DFT results

| Compound | Symmetry | experimental value | Functional | Polycrystalline shear modulus G [GPa] | Young's modulus (isotropic average) [GPa] | Poisson coefficient ν in the isotropic approximation | Elastic stiffness constant C11 [GPa] | Elastic stiffness constant C12 [GPa] | Elastic stiffness constant C13 [GPa] |
|---|---|---|---|---|---|---|---|---|---|
| CsCl-type nickel monoaluminide | - | shear modulus = 71.5 GPa (polycrystal, 295 K), Young's modulus = 195 GPa (single crystal, scanning acoustic microscopy and depth-sensing indentation), Poisson's ratio = 0.313 (298 K), C11 = 204.6 GPa (single crystal), C12 = 143.2 GPa (single crystal) | r2SCAN+rVV10 | 86.7 | 224 | 0.293 | 238 | 152 | 152 |
| otavite (CdCO3) | R-3c | - | PBE | 31.7 | 85.0 | 0.341 | 163 | 83.7 | 65.2 |
| V | Im-3m | shear modulus = 46.4 GPa, Young's modulus = 127.6 GPa (isotropic mean value), Poisson's ratio = 0.365 (bcc), C11 = 228.7 GPa (bcc, 298 K), C12 = 118.7 GPa (single crystal, 298 K, adiabatic) | BEEF-vdW | 33.4 | 94.5 | 0.414 | 264 | 142 | 142 |
| CoCO3 (cobalt carbonate) | R-3c, No. 167 | - | revPBE | 45.0 | 118 | 0.308 | 199 | 94.9 | 58.9 |